Calculated properties

crystal & symmetry & system & experiment & method & enthalpy of formation [eV atom⁻¹] \\
\hline
Sc$_2$Zr$_5$O$_{13}$ & R3, No. 146 & - & - & DFT-r2SCAN & -3.73 \\
SrP$_3$ & C2/m, No. 12 & - & - & r²SCAN+rVV10 & -0.80 \\
Zr2Ir6B & Fm-3m & - & - & DFT-r2SCAN & -0.89 \\
BaPbCl$_2$F$_2$ & P4mm, No. 99 & - & - & DFT-HSE06 & -2.64 \\
Ba$_7$SnTa$_{32}$O$_{88}$ & P312, No. 149 & - & - & DFT-r2SCAN & -3.15 \\
ZrPtCu$_4$ & F$\bar{4}$3m, No. 216 & - & - & r²SCAN+rVV10 & -0.43 \\
GdAuIn & P$\bar{6}$2m, No. 189 & - & - & DFT-r2SCAN & -0.82 \\
Pr$_3$GaO$_6$ & Cmc2$_1$, No. 36 & - & - & DFT-r2SCAN & -3.25 \\
Cr$_2$P$_3$ & C2/m, No. 12 & treated as non-magnetic & - & DFT-r2SCAN & -0.35 \\
Sr$_{16}$Co$_7$GeTe$_8$O$_{48}$ & P$\bar{1}$, No. 2 & - & - & r²SCAN+U & -2.23 \\
Ca$_6$RuO$_7$(OH) & I4mm, No. 107 & - & - & DFT-r2SCAN & -2.63 \\
Y$_2$ScN$_3$ & C2/m, No. 12 & - & - & DFT-HSE06 & -1.84 \\
CaZn$_2$Al$_2$ & I4/mmm, No. 139 & - & - & DFT-r2SCAN & -0.34 \\
ordered Ba$_{0.5}$Ca$_{0.5}$O & Pnma, No. 62 & - & - & DFT-r2SCAN & -2.93 \\
Sc$_4$GeSe$_3$ & R$\bar{3}$m, No. 166 & - & - & r²SCAN+rVV10 & -1.65 \\
Ba$_4$Nb$_2$O$_9$ & P6$_3$/m, No. 176 & - & - & DFT-HSE06 & -2.98 \\
Au$_6$InAl$_2$ & C2/c, No. 15 & - & - & r²SCAN+rVV10 & -0.24 \\
A15 Mo3Ga & Pm-3n & - & formation enthalpy -66.4 kJ/mol (powder, high-temperature direct synthesis calorimetry) & DFT-r2SCAN & -0.19 \\
Ga2S3 & I41md & no spin & Ga2S3 (Cc): formation enthalpy -122.8 kcal/mol (298 K) & DFT-r2SCAN & -0.79 \\
PtTiO$_4$ & I4$_1$md, No. 109 & - & - & DFT-r2SCAN & -1.96 \\
Sr$_5$P$_8$ & C2/m, No. 12 & - & - & DFT-r2SCAN & -1.05 \\
PmBi2 & Pnma & - & - & DFT-r2SCAN & -0.74 \\
YPt5 & P6/mmm & - & - & DFT-r2SCAN & -0.74 \\
Ba$_2$SrTeO$_6$ & R$\bar{3}$, No. 148 & - & - & HSEsol & -2.48 \\